Computed values

| Crystal | Space group | System | measured | Method | Result |
|---|---|---|---|---|---|
| GaAl2P2Sb | Imm2 | with the lattice vectors of GaAl2P2As | - | evGW0@r²SCAN | calculated minimum direct band gap 1.677 eV |
| Rb2TeS2 | Cmc21 | +1% biaxial strain in the (001) plane | - | B3PW91 | calculated minimum direct band gap 2.369 eV |
| Ga2BiSbO8 | Cmmm | - | - | HSE03 | calculated minimum direct band gap 1.380 eV |
| calcium tin selenide (CaSnSe2) | R-3m | with the lattice vectors of SrSnSe2 | - | r²SCAN0 | calculated minimum direct band gap 2.329 eV |
| ordered In0.8Ga0.2P0.2As0.8 | Imm2 | - | - | hybrid DFT (HSE06) | calculated minimum direct band gap 0.596 eV; orientationally averaged effective hole mass (harmonic average) 0.096 m_0 |
| CaZnOS (calcium zinc oxysulfide) | P63mc | ε_[11-20] = -1.5%, uniaxial | unstrained CaZnOS (P63mc): band gap = 3.7 eV (experimental value quoted from Sambrook et al. 2007) | SCAN+rVV10 | calculated minimum direct band gap 3.337 eV |
| ordered In0.5Al0.5Sb | P-4m2 | (001) in-plane biaxial strain of +1.6%, no out-of-plane cell relaxation | - | MS0 | calculated minimum direct band gap 0.624 eV |
| ordered Sc0.75Al0.25N | Pm-3m | - | - | hybrid DFT (HSE06) | calculated minimum direct band gap 1.432 eV |